DFT results

## triclinic C$_{22}$H$_{18}$CdN$_{8}$O$_{8}$ (No. 2)
r²SCAN+rVV10 results
G-modulus: 7.4 GPa
Young's modulus E: 19.9 GPa
Poisson's ratio: 0.33
ρ: 1.93 g cm⁻³
inverse volume compressibility: 16.6 GPa
universal anisotropy index (5G_V/G$_{R}$ + K$_{V}$/K$_{R}$ − 6): 6.0

## orthorhombic Pb$_{6}$LaO$_{7}$Br (No. 63)
r²SCAN+rVV10 results
G-modulus: 17.0 GPa
Young's modulus E: 43.0 GPa
Poisson's ratio: 0.27
ρ: 8.37 g cm⁻³
inverse volume compressibility: 27.8 GPa
universal anisotropy index (5G_V/G$_{R}$ + K$_{V}$/K$_{R}$ − 6): 1.2

## hexagonal LaCo$_{3}$CuC (No. 191)
r²SCAN results
G-modulus: 75.8 GPa
Young's modulus E: 195 GPa
Poisson's ratio: 0.29
ρ: 8.57 g cm⁻³
inverse volume compressibility: 153 GPa
universal anisotropy index (5G_V/G$_{R}$ + K$_{V}$/K$_{R}$ − 6): 0.30

## orthorhombic Nb$_{2}$Pd (No. 69)
r²SCAN results
G-modulus: 66.7 GPa
Young's modulus E: 180 GPa
Poisson's ratio: 0.35
ρ: 9.64 g cm⁻³
inverse volume compressibility: 193 GPa
universal anisotropy index (5G_V/G$_{R}$ + K$_{V}$/K$_{R}$ − 6): 1.3

## rhombohedral TeSe$_{2}$ (No. 166)
r²SCAN+rVV10 results
G-modulus: 14.9 GPa
Young's modulus E: 38.2 GPa
Poisson's ratio: 0.29
ρ: 5.64 g cm⁻³
inverse volume compressibility: 26.6 GPa
universal anisotropy index (5G_V/G$_{R}$ + K$_{V}$/K$_{R}$ − 6): 3.0

## hexagonal ordered Sc$_{2}$Sn$_{0.5}$Ge$_{0.5}$N (No. 187)
r²SCAN results
G-modulus: 84.2 GPa
Young's modulus E: 206 GPa
Poisson's ratio: 0.22
ρ: 5.13 g cm⁻³
inverse volume compressibility: 124 GPa
universal anisotropy index (5G_V/G$_{R}$ + K$_{V}$/K$_{R}$ − 6): 0.01

## TiNbAlC (P-3m1)
r²SCAN results
G-modulus: 124 GPa
Young's modulus E: 297 GPa
Poisson's ratio: 0.20
ρ: 5.25 g cm⁻³
inverse volume compressibility: 165 GPa
universal anisotropy index (5G_V/G$_{R}$ + K$_{V}$/K$_{R}$ − 6): 0.04
experiment: TiNbAlC (alloy, P63/mmc): bulk modulus = 183 GPa (synchrotron XRD in diamond anvil cell)

## cubic VCr$_{2}$Ru (No. 216)
r²SCAN results
G-modulus: 100 GPa
Young's modulus E: 250 GPa
Poisson's ratio: 0.25
ρ: 8.02 g cm⁻³
inverse volume compressibility: 164 GPa
universal anisotropy index (5G_V/G$_{R}$ + K$_{V}$/K$_{R}$ − 6): 0.06

## VW4Mo4 (Fmmm)
r²SCAN results
G-modulus: 137 GPa
Young's modulus E: 354 GPa
Poisson's ratio: 0.29
ρ: 13.9 g cm⁻³
inverse volume compressibility: 287 GPa
universal anisotropy index (5G_V/G$_{R}$ + K$_{V}$/K$_{R}$ − 6): 0.14

## trigonal AlSiCN (No. 156)
r²SCAN results
G-modulus: 157 GPa
Young's modulus E: 380 GPa
Poisson's ratio: 0.21
ρ: 3.24 g cm⁻³
inverse volume compressibility: 217 GPa
universal anisotropy index (5G_V/G$_{R}$ + K$_{V}$/K$_{R}$ − 6): 0.18

## tetragonal Nb$_{4}$Ir$_{5}$Sb$_{5}$ (No. 82)
r²SCAN results
G-modulus: 67.2 GPa
Young's modulus E: 178 GPa
Poisson's ratio: 0.32
ρ: 10.9 g cm⁻³
inverse volume compressibility: 167 GPa
universal anisotropy index (5G_V/G$_{R}$ + K$_{V}$/K$_{R}$ − 6): 0.12

## triclinic C$_{8}$H$_{6}$BrCl$_{3}$O (No. 2)
r²SCAN+rVV10 results
G-modulus: 4.5 GPa
Young's modulus E: 11.9 GPa
Poisson's ratio: 0.32
ρ: 2.07 g cm⁻³
inverse volume compressibility: 11.0 GPa
universal anisotropy index (5G_V/G$_{R}$ + K$_{V}$/K$_{R}$ − 6): 2.2

## orthorhombic V$_{3}$Mn$_{4}$Al (No. 47)
r²SCAN results
G-modulus: 83.7 GPa
Young's modulus E: 196 GPa
Poisson's ratio: 0.17
ρ: 6.12 g cm⁻³
inverse volume compressibility: 98.9 GPa
universal anisotropy index (5G_V/G$_{R}$ + K$_{V}$/K$_{R}$ − 6): 0.40

## triclinic C$_{22}$H$_{16}$N$_{2}$ (No. 2)
r²SCAN+rVV10 results
G-modulus: 5.8 GPa
Young's modulus E: 15.3 GPa
Poisson's ratio: 0.32
ρ: 1.30 g cm⁻³
inverse volume compressibility: 10.5 GPa
universal anisotropy index (5G_V/G$_{R}$ + K$_{V}$/K$_{R}$ − 6): 21

## triclinic Mn$_{3}$Cr$_{3}$Nb$_{2}$O$_{16}$ (No. 1)
r²SCAN+U results
G-modulus: 68.6 GPa
Young's modulus E: 175 GPa
Poisson's ratio: 0.28
ρ: 4.74 g cm⁻³
inverse volume compressibility: 131 GPa
universal anisotropy index (5G_V/G$_{R}$ + K$_{V}$/K$_{R}$ − 6): 0.23

## BaPd3In (Imma)
r²SCAN results
G-modulus: 27.5 GPa
Young's modulus E: 72.4 GPa
Poisson's ratio: 0.31
ρ: 7.98 g cm⁻³
inverse volume compressibility: 61.7 GPa
universal anisotropy index (5G_V/G$_{R}$ + K$_{V}$/K$_{R}$ − 6): 0.47